NbTaTiC₃ (space group I4mm, no. 107) / CHGNet 0.3.0 (machine-learned potential) / cell volume per atom: 11 A^3/atom
ZrCl3 (space group P63/mcm), -0.8% biaxial strain in the (0001) plane / r2SCAN+D3(BJ) / cell volume per atom: 26 A^3/atom; vs lab value: unstrained ZrCl3 (C2/m): volume = 40.84 Å³/atom (diffraction)
LiSr2ReO6 (space group P4/mmm), P4/mmm order with 67% unlike pairs / DFT (PBEsol) / cell volume per atom: 12 A^3/atom
NbTaY₂O₈ (space group C2, no. 5), uniaxial [001] strain of -1.5% / MACE-MPA-0 (machine-learned potential) / cell volume per atom: 13 A^3/atom
VP₂O₇ (space group P2₁/c, no. 14), biaxial ε∥ = -0.8%, (001) plane / PET-OMat-S (machine-learned potential) / cell volume per atom: 13 A^3/atom; vs lab value: unstrained VP2O7 (P21): volume = 12.38 Å³/atom (diffraction)
ZrCl4 (space group P2/c) / PBE+D3(BJ) / cell volume per atom: 28 A^3/atom; vs lab value: volume = 27.82 Å³/atom (diffraction)
α-silicon nitride (space group P31c, no. 159), biaxial ε∥ = -1%, (0001) plane / PET-MAD-S 1.6 (machine-learned potential) / cell volume per atom: 10 A^3/atom; vs lab value: unstrained Si3N4 (P31c): volume = 10.49 Å³/atom (diffraction)
Sn₄HfS₁₀ (space group P3̄m1, no. 164) / PBE+D3(BJ) / cell volume per atom: 22 A^3/atom
SnGe₂S₃ (space group P3m1, no. 156) / DFT (PBE) / cell volume per atom: 22 A^3/atom
Hf₂GeTiO₈ (space group P4̄m2, no. 115) / MACE-MPA-0 (machine-learned potential) / cell volume per atom: 11 A^3/atom
Mo2S3Te (space group P3m1), -0.5% uniaxial strain along [11-20] / DFT-LDA / cell volume per atom: 19 A^3/atom
PtPdTe4 (space group C2/m), -1.6% biaxial strain in the (001) plane / DFT (PBEsol) / cell volume per atom: 24 A^3/atom
Ni₅PdFeMn (space group P4/mmm, no. 123), biaxial ε∥ = +1.6%, (100) plane / MACE-MPA-0 (machine-learned potential) / cell volume per atom: 12 A^3/atom
W₂GaCuO₈ (space group P2, no. 3) / r2SCAN+D3(BJ) / cell volume per atom: 11 A^3/atom
InLiCl₄ (space group R3̄m, no. 166), pressurized to 6 GPa / DFT (PBE) / cell volume per atom: 20 A^3/atom
Sc₃BiN₄ (space group C2/m, no. 12) / PET-OMAD-S (machine-learned potential) / cell volume per atom: 12 A^3/atom
AlN (space group F-43m) / rev-vdW-DF2 / cell volume per atom: 11 A^3/atom; vs lab value: AlN (P63mc): volume = 10.43 Å³/atom (diffraction)
NbTaP₂ (space group Imm2, no. 44) / DFT (PBE) / cell volume per atom: 16 A^3/atom
Si₃C₂Ge (space group I4̄m2, no. 119) / DFT (PBE) / cell volume per atom: 13 A^3/atom
sylvite (potassium chloride) / DFT-LDA / cell volume per atom: 28 A^3/atom; vs lab value: volume = 30.94 Å³/atom (diffraction)
cubic gallium phosphide / PET-OMat-S (machine-learned potential) / cell volume per atom: 21 A^3/atom; vs lab value: volume = 20.24 Å³/atom (diffraction)
AlGa₃N₄ (space group P3m1, no. 156) / PET-OMAD-S+D3(BJ) (machine-learned potential) / cell volume per atom: 11 A^3/atom
Cu₅FBr₄ (space group I4/mmm, no. 139), pressurized to 6 GPa / DFT (PBEsol) / cell volume per atom: 17 A^3/atom
AlInPSb (space group Pmm2, no. 25), biaxial ε∥ = +0.75%, (010) plane / SevenNet-l3i5+D3(BJ) (machine-learned potential) / cell volume per atom: 27 A^3/atom
ZnPb₅S₄Se₂ (space group C2/m, no. 12) / SevenNet-l3i5 (machine-learned potential) / cell volume per atom: 27 A^3/atom
Al8P3As5 (space group Pm) / DFT-LDA / cell volume per atom: 21 A^3/atom
Al₄SbAs₃ (space group P4̄3m, no. 215), uniaxial [001] strain of -3% / PBEsol+D3(BJ) / cell volume per atom: 24 A^3/atom
Sn3Ge5 (space group P3m1), at 2 GPa / GFN1-xTB (tight binding) / cell volume per atom: 27 A^3/atom
Sn₂GeSi₅ (space group Cmm2, no. 35) / GFN1-xTB (tight binding) / cell volume per atom: 24 A^3/atom
B1 indium nitride / DFT-LDA / cell volume per atom: 13 A^3/atom; vs lab value: InN (P63mc): volume = 15.39 Å³/atom (diffraction)
ilmenite cadmium metastannate / r2SCAN meta-GGA / cell volume per atom: 13 A^3/atom
AlRuLa₂O₆ (space group P4/mmm, no. 123) / MACE-MPA-0 (machine-learned potential) / cell volume per atom: 12 A^3/atom